{"compound": "rhombohedral Au2 In3 Sb1", "space_group": "No. 160", "method": "GGA-PBE", "mean atomic volume [Å3/atom]": 26}
{"compound": "rock salt CsCl", "space_group": "No. 225", "measured": "CsCl (Pm-3m): band gap = 8.3 eV", "method": "GW (G₀W₀@PBE)", "calculated lowest direct band-gap energy E_dir [eV]": 7.581}
{"compound": "WSi3O8", "space_group": "C2", "method": "GGA-PBEsol", "unit-cell edge length a [angstrom]": 7.877, "length of lattice vector b [angstrom]": 6.241, "lattice parameter c [angstrom]": 7.960, "crystal density [g/cm3]": 3.363, "mean nearest-neighbour distance [angstrom]": 1.652, "angle between the a and c axes of the conventional cell [°]": 91.53}
{"compound": "Li2PdIn", "space_group": "F-43m", "method": "GGA-PBE", "crystal density [g/cm3]": 5.935, "mean nearest-neighbour distance [angstrom]": 2.775, "unit-cell edge length a [angstrom]": 6.408, "mean In-site bond distance (CN = 8) [angstrom]": 2.775}
{"compound": "cubic BaTiO₃", "system": "at 4 GPa, starting from the Pm-3m structure", "measured": "BaTiO3 (Pm-3m) at ambient pressure: volume = 12.86 Å³/atom (diffraction)", "method": "DFT-LDA", "mean atomic volume [Å3/atom]": 12}
{"compound": "KNbO3", "space_group": "Pm-3m", "system": "+2% biaxial strain in the (001) plane", "measured": "unstrained KNbO3 (P4mm): volume = 12.98 Å³/atom (diffraction)", "method": "LAK", "mean atomic volume [Å3/atom]": 13}
{"compound": "cubic Al2 Au1 Pd1", "space_group": "No. 225", "method": "DFT-LDA", "E_form [eV atom⁻¹]": -0.6}
{"compound": "orthorhombic Ba2 O6 Sn1 Ti1", "space_group": "No. 25", "system": "ε_[001] = -1.6%, uniaxial", "method": "r²SCAN", "longest Ti–neighbour distance in the first coordination sphere [angstrom]": 2.045, "average lateral strain [%]": 0.367}